{"formula": "Ta3In", "sg": "Pm-3n", "case": "at 6 GPa", "xc": "LDA", "remark": "without LO-TO splitting", "maximum zone-center phonon frequency (no LO-TO splitting) [cm^-1]": 219}
{"formula": "CoFCl", "sg": "P21/m", "xc": "BEEF-vdW", "highest spin moment of any atom [μ_B]": 2.625}
{"formula": "tetragonal Al2FeMn", "sg": "P4/mmm, No. 123", "case": "(100) in-plane biaxial strain of -1%", "xc": "GGA-PBEsol", "net magnetization [μB per atom]": 0.61, "expt.": "unstrained Al2FeMn (alloy, Pm-3m): saturation moment per atom 0.44 μB (2 K, SQUID)"}
{"formula": "orthorhombic Sc3SeS2", "sg": "Cmcm, No. 63", "xc": "r²SCAN", "enthalpy of formation [eV atom⁻¹]": -2.00}